* monoclinic TiSiN$_{2}$O (Cc), +1% strain applied along the [001] axis: SevenNet-0 (machine-learned potential) elastic strain energy 0.554 meV/atom, uniaxial normal stress (compression negative) 1.233 GPa
* ScPb2SbO6 (P4/mmm), -3% uniaxial strain along [110]: optB88-vdW electron band mass 0.30 m_e
* Sn2Pb2SeTe3 (Pm): DFT-r2SCAN (remark: doubtful: it includes the strain energy of another functional's geometry) heat of formation -0.39 eV/atom
* In$_{2}$TeSe, two-dimensional crystal: PBE+D3(BJ) minimum optical phonon frequency ω$_{min}$ at the Γ point (imaginary modes negative) 27.72 cm-1
* tetragonal InAlP$_{2}$ (P$\bar{4}$m2): GW (G0W0 from PBE) computed direct band gap 2.452 eV [experiment: Al0.5In0.5P (alloy, F-43m): smallest direct gap 2.69 eV (film, 5 K)]
* Pb5Zr3Ti2O15 (R3m), -1.2% biaxial strain in the (0001) plane: DFT-PBE average volume per atom 13.9 Å3/atom
* tetragonal CaSrZr$_{2}$O$_{6}$ (P4/mmm): DFT-r2SCAN average volume per atom 14.1 Å3/atom
* rhombohedral Sb (R$\bar{3}$m), pressure: 6 GPa: DFT-PBEsol mean Fermi velocity ⟨v$_{F}$⟩ 6.962 10⁵ m/s, melting point 689.2 K [experiment: Sb (R-3m) at ambient pressure: melting point 904 K (CRC Handbook value)]